magnesioferrite (magnesium ferrite); r²SCAN+U; bulk modulus: 174 GPa [experimental value: bulk modulus = 182 GPa (inverse spinel, powder)]
monoclinic LuScCr4Si4 [P21/m]; r²SCAN; bulk modulus: 101 GPa
MgCoAlGeO6 [R-3]; r²SCAN; bulk modulus: 236 GPa
triclinic Ti15VO24 [P1]; r²SCAN+U; bulk modulus: 194 GPa
triclinic RuIr11 [P-1]; r²SCAN; bulk modulus: 376 GPa
cubic potassium tantalum oxide [Pm-3m]; r²SCAN; bulk modulus: 209 GPa [experimental value: bulk modulus = 235 GPa (cubic perovskite, adiabatic)]
tetragonal CrTa2S2 [I4/mmm]; r²SCAN; bulk modulus: 71 GPa
orthorhombic MnFe2N3 [Imm2]; r²SCAN; bulk modulus: 159 GPa
hexagonal Ba3MnAsF5 [P63mc]; r²SCAN+U; bulk modulus: 57 GPa
monoclinic calcium selenate [C2/c]; r²SCAN; bulk modulus: 115 GPa
Nb3Mn [Immm]; r²SCAN; bulk modulus: 197 GPa
rhombohedral Pt2CrTe2 [R3m]; r²SCAN; bulk modulus: 35 GPa
orthorhombic MnAlB [Cmcm]; r²SCAN; bulk modulus: 128 GPa
hexagonal YNiAs [P63/mmc]; r²SCAN; bulk modulus: 118 GPa
rhombohedral CdTh5S4 [R-3m]; r²SCAN; bulk modulus: 100 GPa
monoclinic germanium(II) oxide [P21/c]; r²SCAN+rVV10; bulk modulus: 26 GPa
cubic Sc2MoGa [Fm-3m]; r²SCAN; bulk modulus: 107 GPa
V2O5 [Cmcm]; r²SCAN+rVV10; bulk modulus: 96 GPa [experimental value: V2O5 (Pmmn): bulk modulus = 50 GPa]
Mn4Ir3Al [P4/mmm]; r²SCAN; bulk modulus: 172 GPa
orthorhombic Fe2W2O9 [Cmc21]; r²SCAN+U; bulk modulus: 38 GPa
monoclinic Mo2O2BrCl5 [P21]; r²SCAN+U+rVV10; bulk modulus: 17 GPa
hexagonal FrNdPo2 [P63/mmc]; r²SCAN+rVV10; bulk modulus: 26 GPa
tetragonal ZnCo4S5 [I-4m2]; r²SCAN; bulk modulus: 72 GPa
orthorhombic MnFeGeO4 [Pnma]; r²SCAN+U+rVV10; bulk modulus: 131 GPa
hexagonal Zr2TiBe3Si3 [P-62m]; r²SCAN; bulk modulus: 141 GPa
cubic Cs2AgScF6 [Fm-3m]; r²SCAN; bulk modulus: 49 GPa
Cu3CdMnSbO6 [C2]; r²SCAN+U; bulk modulus: 124 GPa
MgCrF6 [R-3]; r²SCAN+U; bulk modulus: 28 GPa
Co2MnO5(OH) [Cm]; r²SCAN; bulk modulus: 190 GPa
monoclinic zirconium(IV) nitride [C2/m]; r²SCAN; bulk modulus: 193 GPa [experimental value: Zr3N4 (cubic (c-Zr3N4), I-43d): bulk modulus = 219 GPa]
orthorhombic distrontium cuprate [Immm]; r²SCAN; bulk modulus: 108 GPa
LiTiO2 [C2/m]; PBEsol; bulk modulus: 170 GPa